Computed values

Formula, Symmetry, System, Theory, Remark, Result, measured
Sn2SiTeSe2S, Cm, -, WC, doubtful: it includes the strain energy of another functional's geometry, E_f -0.31 eV atom⁻¹, -
TiNi2ZnAl4, I4/mmm, "Sc substitutional on Ti, substituted fraction x = 1/4", r²SCAN+SOC, doubtful: it includes the strain energy of another functional's geometry, substitution energy E_sub 0.17 eV, -
Sc2ZrPd3(110) slab, P4/mmm, 9.1 Å thick, EV93, -, calculated E_g 0.00 eV, -
Ti4C(10-11) slab, R-3m, 5.1 Å thick, PET-OMat-S (machine-learned potential), -, surface formation energy 1.78 J/m², -
HfSSe, -, "neutral Se on the Hf site (next to 2 S and 4 Se) in a sheet, simulation box of 36 atoms", DFT (PBEsol), -, VBM depth below vacuum 5.90 eV, -
Y2Pt6Si(0001) slab, R-3m, 17.3 Å thick, HSE06 hybrid DFT, -, calculated E_g 0.00 eV, -
CaPtGe, P31m, "neutral missing Pt atom (next to 3 Ca and 6 Ge), simulation box of 27 atoms", r²SCAN+SOC, -, density of electronic states g(E) within roughly 0.4 eV on either side of the Fermi level 0.509 states/eV per atom, -
Ta2Ni3, P4/nmm, "Hf substitutional on Ta (10-fold site), substituted fraction x = 1/16", r2SCAN meta-GGA, -, density of electronic states g(E) within roughly 0.4 eV on either side of the Fermi level 0.454 states/eV per atom, -
CdZn5SSe5, P3m1, "neutral missing Zn atom (site 5 of 5), vs. pure elements, 36 atoms/cell", r2SCAN meta-GGA, -, formation energy 3.97 eV, -
Ta2C, Pnma, -, vdW-DF3-opt1, -, volume 13.7 Å³/atom, "Ta2C (P-3m1): volume 13.77 Å³/atom (293 K, diffraction)"
Ga3Al2P2Sb3(11-20) slab, R3m, 4.1 Å thick, DFT-LDA, -, CBM depth below vacuum 3.88 eV, -
InGaSe2, C2/m, -, HSE12, -, calculated E_g 1.80 eV, -
K3NaZn2Sn2, Pm, "neutral H interstitial defect, simulation box of 32 atoms", DFT (PBEsol), doubtful, M_tot per cell 0.252 μB; maximum spin magnetic moment on a single atom 0.013 μB, -
Cs3PtO4(100) slab, I4/mmm, 6.7 Å thick, r2SCAN meta-GGA, -, nearest-neighbor distance averaged over all atoms 2.251 Å; separation of the film's two opposite outermost atomic planes 5.197 Å; smallest interatomic separation 1.847 Å, -
LiTl2TiCl6, P-3m1, -, r2SCAN meta-GGA, -, volume 25.4 Å³/atom, -
Ti2Ir6B, Fm-3m, "Nb substituting for Ti, 1 in 8", r2SCAN meta-GGA, -, a-axis length 7.909 Å; average of the 12 shortest interatomic distances from the doping site 2.799 Å; relative change in mean atomic volume 0.420 %, -
SrI2 (strontium iodide), R-3m, "2D sheet, 1L", DFT-LDA, -, VBM depth below vacuum 6.98 eV, -
Ba2Au4ZnGe3, P-4m2, -, PET-OMat-S (machine-learned potential), -, Voigt–Reuss–Hill shear modulus 21.17 GPa; Hill Young's modulus E_H 56.91 GPa; c11 97.02 GPa; c12 28.96 GPa; c13 53.04 GPa; c33 86.18 GPa, -
LaMn2GeSi, I4mm, -, r2SCAN meta-GGA, -, density of electronic states g(E) within roughly 0.2 eV on either side of the Fermi level 0.614 states/eV per atom; degree of spin polarisation around E_F -52.84 %; maximum spin magnetic moment on a single atom 3.880 μB, -
Cd6HgSe7, R3m, "neutral Li interstitial defect, vs. pure elements, 42 atoms/cell", PET-MAD-S 1.6 (machine-learned potential), -, formation energy -1.24 eV, -
CaLa2Zn3, P4/mmm, "Ag substituting for Zn (next to 4 Ca and 4 La), 1 in 12", r2SCAN meta-GGA, -, substitution energy E_sub -0.04 eV, -
rhombohedral aluminum carbide, -, "Li substitutional on Al (site 2 of 2), substituted fraction x = 1/16", SCAN, doubtful: it includes the strain energy of another functional's geometry, substitution energy E_sub 2.13 eV, -
MnCo4Al5(110) slab, P4/mmm, 8.0 Å thick, PBEsol+DMFT, -, largest persistent d-electron local moment in the paramagnet 3.326 μB; maximum instantaneous local moment of a d shell 3.502 μB, -
TiFeTe, F-43m, "neutral Te-on-Fe antisite, 48-atom cell", HSE06 hybrid DFT, -, average outward breathing displacement of the defect's nearest neighbours 0.304 Å; largest displacement of a host atom 0.422 Å, -
AgAlO2 (silver aluminate), I-42d, "(110) slab, 8.7 Å thick", HSE06 hybrid DFT, -, CBM depth below vacuum 4.20 eV, -
SrMoO4 (strontium molybdate), Cmcm, "(100) slab, 3.8 Å thick", HSE06 hybrid DFT, -, calculated E_g 5.96 eV, -
Hf4PdGa, P4/mcc, "Au substitutional on Pd, substituted fraction x = 1/4", DFT (PBEsol), -, substitution energy E_sub 0.34 eV, -
Co7Pd3Ni2, Amm2, "Cd substitutional on Pd (next to 6 Co, 2 Ni and 4 Pd), substituted fraction x = 1/9", DFT (PBEsol), -, a-axis length 8.208 Å; length of lattice vector b 2.579 Å; unit cell dimension c 13.23 Å; average of the 12 shortest interatomic distances from the doping site 2.645 Å; relative change in mean atomic volume 0.775 %, -
Rb3KThSe4, P1, -, r²SCAN+SOC, doubtful: it includes the strain energy of another functional's geometry, E_f -1.59 eV atom⁻¹, -
MnPd5As, P4/mmm, "neutral native Mn interstitial, vs. pure elements, 28 atoms/cell", MS-B86bl, doubtful: it includes the strain energy of another functional's geometry, formation energy -0.09 eV, -
MgSc2Co(110) slab, P4/mmm, 6.6 Å thick, HISS, doubtful: it includes the strain energy of another functional's geometry, surface formation energy 1.43 J/m², -
Cu4Co2SiGeO10, Cm, -, r2SCAN meta-GGA, -, mass per unit volume 5.084 g cm⁻³; nearest-neighbor distance averaged over all atoms 1.797 Å; a-axis length 9.677 Å; length of lattice vector b 6.020 Å; unit cell dimension c 8.041 Å; conventional-cell β 118.1 °, -